Formula & Space group & Case & experiment & Functional & Remark & Result \\
\hline
Ca3SnO & No. 221 & at the lattice parameters of Sr3SnO & - & PBE & doubtful: the gap is so narrow that the bands may be crossed or inverted & calculated bandgap 0.13 eV \\
AlIn5P6 & No. 8 & - & - & PBE & - & conduction-band effective mass 0.07 m_e \\
TeO3 & No. 167 & under biaxial strain of -1.5% in the (0001) plane & - & HSE06@PBE & - & calculated E_g (direct) 2.734 eV \\
MnSeO3F & No. 14 & - & - & PBE+U & - & net spin moment 0.67 Bohr magnetons per atom \\
NbMoS4 & P-6m2 & - & - & PBEsol+SOC & - & N(E) within ~0.2 eV of E_F 0.447 states/eV per atom \\
Ga2Al2NAs3 & No. 8 & - & - & PBE & - & N-site bond length averaged over the 4 nearest neighbours 2.092 angstrom \\
CSi5N8 & F-43m & - & - & GFN1-xTB (tight binding) & - & conduction-band effective mass 0.57 m_e \\
B2NP & No. 115 & - & - & r2SCAN+SOC & - & calculated bandgap 0.59 eV \\
CsCl-type LaAg & - & - & - & PBE & - & N(E) within ~0.2 eV of E_F 1.084 states/eV per atom; mean Fermi velocity ⟨v_F⟩ 4.433 10⁵ m/s \\
RbH8InN4 & No. 85 & under biaxial strain of +1.5% in the (001) plane & - & PBEsol & - & volume 11.4 Å^3/atom \\
Nd2CuS4 & No. 139 & - & - & SevenNet-0 (machine-learned potential) & - & Hill shear modulus 23.78 GPa; Hill Young's modulus E_H 65.83 GPa; C11 172.3 GPa; C12 53.04 GPa; C13 60.90 GPa; C33 159.0 GPa \\
RbVFeO6 & No. 74 & - & - & PET-OMat-S (machine-learned potential) & - & Hill shear modulus 59.71 GPa; Hill Young's modulus E_H 144.9 GPa; Poisson's ratio (Voigt–Reuss–Hill average) 0.213; longitudinal sound speed in the polycrystalline material 6.493 km s⁻¹; transverse sound velocity v_t of the polycrystalline aggregate 3.920 km s⁻¹; elastic-constant Debye temperature T_D 539.4 K \\
AlBN2 & No. 115 & under biaxial strain of +2% in the (100) plane & - & PBE & without LO-TO splitting & highest-frequency Γ mode without LO–TO splitting 901 cm⁻¹ \\
Cs2SnF6 & No. 225 & - & - & r2SCAN & without LO-TO splitting & highest-frequency Γ mode without LO–TO splitting 559 cm⁻¹ \\
MgAu2SiS4 & No. 31 & - & - & PBE & - & E_form -0.55 eV/atom \\
InGaSSe & No. 164 & under biaxial strain of +2.4% in the (0001) plane & - & PBE+D3(BJ) & - & volume 26.0 Å^3/atom \\
ScBi2FeO6 & No. 146 & - & - & PET-OMat-S (machine-learned potential) & - & Hill shear modulus 48.41 GPa; Hill Young's modulus E_H 125.6 GPa; C11 205.8 GPa; C12 105.0 GPa; C13 50.52 GPa; C33 141.0 GPa \\
WVS4 & No. 187 & - & - & r2SCAN+rVV10 & doubtful: it includes the strain energy of another functional's geometry & E_form -1.05 eV/atom \\
RbAsF6 & No. 148 & - & c = 7.589 Å (single crystal, single-crystal X-ray diffraction) & r2SCAN & - & cell parameter along the c axis 7.483 angstrom; volumetric mass density 3.788 g/cc; average nearest-neighbour interatomic distance 1.893 angstrom \\
Ni3Cu3Sn2 & No. 6 & under biaxial strain of -1.5% in the (001) plane & - & PET-OMat-S (machine-learned potential) & - & volume 13.4 Å^3/atom \\
SnGe & P63/mmc & - & - & PBEsol & - & E_form 0.14 eV/atom \\
InSbTe3 & - & 2D sheet, under an in-plane biaxial strain of +3% & - & BLYP & - & electron work function 4.92 eV \\
LiNb4O5F & P4/mmm & - & - & SCAN & - & N(E) within ~0.4 eV of E_F 0.201 states/eV per atom \\
HfZr4O10 & I4/m & +1.5% biaxial strain in the (100) plane & - & LDA & - & calculated E_g (direct) 3.333 eV \\
WReO6 & Pmma & - & - & r2SCAN+rVV10 & doubtful & N(E) within ~0.4 eV of E_F 0.190 states/eV per atom \\
La2Co6Ge3 & No. 189 & - & - & PBE & - & largest on-site spin moment 1.340 μ_B \\
Bi2ScLuO6 & No. 156 & - & - & SevenNet-l3i5 (machine-learned potential) & - & softest optical mode frequency at q = 0 (negative if unstable) 43.58 cm⁻¹ \\
Ga2S2Se & No. 44 & under biaxial strain of +1.2% in the (100) plane & - & r2SCAN & - & calculated E_g (direct) 0.980 eV \\
NaCrN2 & No. 122 & under biaxial strain of -0.8% in the (001) plane & - & AM05 & - & N(E) within ~0.2 eV of E_F 0.514 states/eV per atom; spin polarisation in the vicinity of the Fermi level 11.30 %; largest on-site spin moment 0.756 μ_B \\
PtNi5 & No. 164 & - & - & MACE-MPA-0 (machine-learned potential) & - & E_form 0.04 eV/atom \\
NbWMo2Se8 & No. 44 & under biaxial strain of +1.5% in the (010) plane & - & PBE+D3(BJ) & - & strain-induced change in total energy 5.771 meV atom⁻¹; average in-plane stress (σ_xx + σ_yy)/2 (tensile > 0) 3.089 GPa \\
fcc ScH2 & - & under biaxial strain of +3% in the (001) plane & - & LDA & - & N(E) within ~0.2 eV of E_F 0.241 states/eV per atom; mean Fermi velocity ⟨v_F⟩ 5.501 10⁵ m/s; strain-induced change in total energy 7.783 meV atom⁻¹; average in-plane stress (σ_xx + σ_yy)/2 (tensile > 0) 5.400 GPa \\